## ZrTiTe2 [P-6m2], 1 + 1 superlattice
LDA results
mean atomic volume: 21.8 Å³/atom

## U₂SOTe₂ [P-4m2], (1+1) SL
r²SCAN results
mean atomic volume: 23.1 Å³/atom

## Li₄AgAuSb₂ [P-4m2], (2+2) SL
LDA results
mean atomic volume: 17.0 Å³/atom

## HfTiC [R3m], (1+1) SL
PET-OMAD-S (machine-learned potential) results
mean atomic volume: 14.6 Å³/atom

## NiRuAl₃ [Cmme], (2+2) SL
HSE03 results
mean atomic volume: 13.1 Å³/atom

## matlockite-type BaFI [P4/nmm]
PBEsol results
mean atomic volume: 27.7 Å³/atom
measured: volume = 28.74 Å³/atom (diffraction)

## xenotime-type scandium phosphate
r²SCAN results
mean atomic volume: 10.5 Å³/atom
measured: volume = 10.43 Å³/atom (diffraction)

## CaBiSbO₄ [Cm], (1+1) SL
LDA results
mean atomic volume: 15.8 Å³/atom

## LaNiSiN [P4/nmm]
SevenNet-0 (machine-learned potential) results
mean atomic volume: 15.3 Å³/atom

## antiperovskite Ca3SnO [Pm-3m]
r²SCAN results
mean atomic volume: 22.5 Å³/atom
measured: volume = 22.59 Å³/atom (diffraction)

## MgCdY₆Al₄ [P4/mmm], (1+1) SL
r²SCAN results
mean atomic volume: 24.5 Å³/atom

## BaSr₃In₄As₄ [I4mm]
HSE06 results
mean atomic volume: 32.1 Å³/atom

## FeCoRuGe [P3m1], (3+3) SL
PBEsol results
mean atomic volume: 12.2 Å³/atom

## RbCN [R3m]
SevenNet-l3i5 (machine-learned potential) results
mean atomic volume: 22.6 Å³/atom

## Mg2RuAg [P4/mmm]
HSE12s results
mean atomic volume: 16.0 Å³/atom

## ZnSiSbAs [C2], 3 + 3 superlattice
r²SCAN results
mean atomic volume: 24.4 Å³/atom